r2SCAN+rVV10 gives fluorite-type SrCl2 [Fm-3m] a volume of 28.0 Å3/atom. Experimentally, SrCl2 (Fm-3m) has a volume of 28.23 Å³/atom (diffraction). r2SCAN predicts that Na3LiBi2 [P321] has a volume of 27.3 Å3/atom. PBE gives NbVO2 [R-3m] a volume of 11.3 Å3/atom. r2SCAN predicts that Mn(SeO3)2 [Pa-3] has a volume of 13.1 Å3/atom. r2SCAN predicts that TiCrH4 [P4/mmm] has a volume of 7.0 Å3/atom. PBE0 gives K3(CO3)F [R-3c] a volume of 16.5 Å3/atom. Experiment gives it a volume of 16.27 Å³/atom (diffraction). r2SCAN+U gives NaCrVF6 [R3] a volume of 12.9 Å3/atom. r2SCAN+rVV10 gives In2TeSe2 [I41md] a volume of 33.9 Å3/atom. r2SCAN gives CsCu2VSe4 [Ama2] a volume of 26.9 Å3/atom. r2SCAN predicts that Na2Yb2Bi2F [I4/mmm] has a volume of 28.3 Å3/atom. r2SCAN gives LaBeSi [I41md] a volume of 20.4 Å3/atom. r2SCAN predicts that CoNi3Ge3Sb [Pm] has a volume of 14.1 Å3/atom.